Ba3HfIr2O9 [P6_3/mmc] / r²SCAN / mean net atomic charge of Ba from Bader analysis 1.61 e / mean net atomic charge of Hf from Bader analysis 2.65 e / mean net atomic charge of Ir from Bader analysis 1.69 e / mean net atomic charge of O from Bader analysis -1.21 e
Ti2CuZn3 [Pmm2] / r²SCAN / partial DOS of Ti 3d states at E_F per eV and Ti atom 0.88 / partial DOS of Cu 3d states at E_F per eV and Cu atom 0.11 / partial DOS of Zn 3d states at E_F per eV and Zn atom 0.013
AgInLaSr [F-43m] / r²SCAN / CIELAB lightness L* 83 / CIELAB a* -9 / b* value 11 / C* value in CIELAB color space 14
MgO7S2 [P-1] / r²SCAN / Pugh's ductility index (B/G) 1.73 / longitudinal sound velocity 5.18 km s⁻¹ / sound velocity v_T (shear mode) 2.96 km s⁻¹ / mean sound velocity v_m 3.29 km s⁻¹ / Debye temperature T_D 412 K / theoretical minimum κ_L 1.1 W/m·K
InLaZn3 [Cmme] / r²SCAN / zz component of the La electric-field-gradient tensor in its principal axis system 6.08 ×10²¹ V/m² / La-site field-gradient asymmetry parameter 0.03 / magnitude of e²qQ/h at the La site 30.3 MHz / frequency of the uppermost La NQR line 6.49 MHz / zz component of the In electric-field-gradient tensor in its principal axis system -10.5 ×10²¹ V/m² / In-site field-gradient asymmetry parameter 0.31
TaTi3W [C2/m] / r²SCAN / enthalpy of formation 0.02 eV per atom
Ca5Ga6 [Cmmm] / r²SCAN / average Bader volume of Ca 16.0 Å3 / average Bader volume of Ga 33.1 Å3
Ag3Cl7Sn [Cm] / r2SCAN+rVV10 shifted to the HSE06 gap / calculated absorption onset relative to the band gap 0.17 eV / direct absorption edge (α = 10 μm⁻¹) 3.40 eV / α_dir(589 nm) 0.00 per μm / ideal solar cell efficiency for a 0.5 μm thick absorber with direct absorption only 10.7 %
Ga2InPt3 [P2_1/m] / r²SCAN / ρλ along the worst axis 30.1 ×10⁻¹⁶ Ω m²
Au2Mg2Zn [Immm] / r²SCAN / enthalpy of formation -0.44 eV per atom
CoInSc4 [Immm] / r²SCAN / density of electronic states at ε_F 0.36 per eV per atom
Eu2O12S3 [R-3c] / r²SCAN / O 2p orbital occupancy per atom 4.8 / occupied O 2p band center relative to the valence band maximum -2.76 eV
Ca2CdTeO6 [P21/c] / HSE06 / calculated lowest direct bandgap 3.77 eV / calculated SOC-corrected band gap 3.78 eV / calculated lowest direct energy gap with spin–orbit effects 3.78 eV; vs observed: band gap = 3.9 eV (powder, diffuse reflectance)
LaPdPt4 [P-6m2] / r²SCAN / V/N 18.6 Å^3/atom
AlRh8 [I4/mmm] / r²SCAN / shortest Rh–Al bond length 2.68 Å / nearest-neighbour Rh–Rh distance 2.68 Å
CaAg2SbS4 [I-4m2] / r²SCAN / interband contribution to ε_2 at 3 eV 10 / interband contribution to ε_2 at 5 eV 6.7
Cu10Ni2Y [Fmmm] / r²SCAN / plasma frequency 4.48 eV / rms band velocity at the Fermi level 4.59 ×10⁵ m/s / product of electrical resistivity ρ and carrier mean free path λ 12.2 ×10⁻¹⁶ Ω m² / lowest plasma frequency ω_p 4.09 eV / largest principal plasma frequency 4.89 eV / ρλ product along the best axis 10.5 ×10⁻¹⁶ Ω m²
Bi2Hf [Pnnm] / r2SCAN+rVV10 / ρλ along the worst axis 121 ×10⁻¹⁶ Ω m²
CaGe2MgPt2 [P-3m1] / r²SCAN / C_abs/V of a small sphere in water (400–700 nm) 25 μm²/μm³ / C_abs/V of a small sphere in water (700–1350 nm) 4.7 μm²/μm³
CoSe2Te [P2_1/m] / r2SCAN+rVV10 / C46 -5.9 GPa
Cu2HgGeSe2S2 [Fmm2] / r2SCAN with spin–orbit coupling / spin splitting of the valence band 37 meV / CB spin splitting 16 meV / conduction band spin splitting parameter α_c 0.73 eV Å
Pt12TiY3 [P4/mmm] / r²SCAN / interband contribution to ε_2 at 0.5 eV 23 / interband contribution to ε_2 at 0.75 eV 19 / interband contribution to ε_2 at 1 eV 18 / interband contribution to ε_2 at 1.25 eV 31 / interband contribution to ε_2 at 1.5 eV 26 / interband contribution to ε_2 at 2 eV 32
AgNi2Sr2 [Immm] / r²SCAN / density of electronic states at ε_F 0.46 per eV per atom
Mg3Rb2S4 [Ibam] / r2SCAN+rVV10 / mean net atomic charge of Rb from Bader analysis 0.83 e / mean net atomic charge of Mg from Bader analysis 1.66 e / mean net atomic charge of S from Bader analysis -1.66 e
Na3Li3MgCl8 [R-3m] / r²SCAN / basal-plane hole effective mass 2.3 m₀ / effective mass of holes in the c direction 10 m₀
FeHf5Sn3 [P6_3/mcm] / r²SCAN / magnitude of the Fe spin magnetic moment with spin-orbit coupling 2.22 μ_B / total spin magnetic moment with spin-orbit coupling 1.19 μB per formula unit
UH4C8O6 [P-1] / r2SCAN+rVV10 / average Bader volume of U 15.3 Å3 / average Bader volume of H 6.0 Å3 / average Bader volume of C 9.3 Å3 / average Bader volume of O 16.3 Å3
BiCrO3 [P21/c] / r2SCAN+U / largest sphere-integrated spin magnetic moment 2.36 μ_B / altermagnetic stabilisation energy, min E_other − min E_AM -27 meV per magnetic atom; vs observed: BiCrO3 (C2/c): ordered moment = 2.55 μB (for Cr, by neutron diffraction)
GaIrSr [P-6m2] / r²SCAN / density of electronic states at ε_F 0.39 per eV per atom
BaAg3S3 [P63/m] / r2SCAN+rVV10 / zz component of the Ag electric-field-gradient tensor in its principal axis system 11.9 ×10²¹ V/m² / Ag-site field-gradient asymmetry parameter 0.28 / zz component of the Ba electric-field-gradient tensor in its principal axis system -5.98 ×10²¹ V/m² / Ba-site field-gradient asymmetry parameter 0.00 / magnitude of e²qQ/h at the Ba site 34.1 MHz / frequency of the uppermost Ba NQR line 17.1 MHz
CuLaSSe [P2_1/c] / r²SCAN / zz component of the La electric-field-gradient tensor in its principal axis system -9.68 ×10²¹ V/m² / La-site field-gradient asymmetry parameter 0.27 / magnitude of e²qQ/h at the La site 48.2 MHz / frequency of the uppermost La NQR line 10.3 MHz / zz component of the Cu electric-field-gradient tensor in its principal axis system 1.90 ×10²¹ V/m² / Cu-site field-gradient asymmetry parameter 0.35
CuNi2Sc [P4/mmm] / r²SCAN / enthalpy of formation -0.32 eV per atom